When monoclinic RbC₄O₃SF₉ (P2₁/c, No. 14) is calculated with HSE06, the calculated band gap is 7.6 eV.

When triclinic C₁₂H₉CdCl₂N₃ (P1̄, No. 2) is calculated with HSE06, the calculated band gap is 3.4 eV.

When monoclinic ZrCaK₂Se₄ (P2/m, No. 10) is calculated with HSE06, the calculated band gap is 1.5 eV.

When Cs3(NH3)4H3 (I-43d) is calculated with HSE06, the calculated band gap is 5.2 eV.

We ran GW (G0W0 from HSE06) on SnTe (Pnma) and found that its calculated band gap is 0.7 eV. When SnTe (rock salt, Fm-3m) is measured, the band gap is 0.18 eV.

We ran HSE06 on Ni3Cr2O8 (C2221) and found that its calculated band gap is 1.7 eV.

We ran HSE06 on triclinic ZnCoPO₅H (P1̄, No. 2) and found that its calculated band gap is 4.4 eV.

When Ag4Bi3InS8 (R-3m) is calculated with HSE06, the calculated band gap is 0.1 eV.

When orthorhombic Au₂CaGe (Pnma, No. 62) is calculated with HSE06, the calculated band gap is 0.0 eV.

We ran r2SCAN on orthorhombic Ga₄Pt₂MgSc (Amm2, No. 38) and found that its calculated band gap is 0.0 eV.

We ran r2SCAN+U on Ba3Fe2PdO9 (P-3m1) and found that its calculated band gap is 0.0 eV.

We ran HSE06 on monoclinic NaCu₂Se₂O₁₀H₂ (C2/m, No. 12) and found that its calculated band gap is 2.1 eV.